Calculated properties

## CoZrH3 (No. 63)
DFT-r2SCAN results
maximum local moment m_max: 1.17 Bohr magnetons
spontaneous magnetization: 0.00 T
abs(P(EF)): 0.0 %
min(E_non-FM) − EFM: -58 meV per magnetic atom

## Nb2Cu3Tl3S8 (No. 5)
DFT-HSE06 results
electronic band gap at the HSE06 level: 2.44 eV

## AgNa2I4 (No. 2)
r²SCAN+rVV10 results
ΔEf: -0.91 eV per atom

## MoRu5H2 (Cm)
DFT-PBE results
compression modulus: 294 GPa

## Bi2O3 (No. 220), ISPIN = 1
DFT-r2SCAN results
atomic volume: 21.9 Å3/atom
lab value: Bi2O3 (P-421c): volume 16.91 Å³/atom (diffraction)

## W7Os3B2C6 (P-6m2)
DFT-r2SCAN results
density ρ: 16.45 g/cm³
energy above the convex hull of competing phases: 55 meV/atom
E_coh per atom: 7.81 eV per atom

## HfSr2GeO6 (No. 194)
r²SCAN+rVV10 results
ΔEf: -3.12 eV per atom

## Mn2PN3 (No. 36), element: Mn
r²SCAN+U (U by linear response) results
r2SCAN+U band gap (own U, no V): 3.29 eV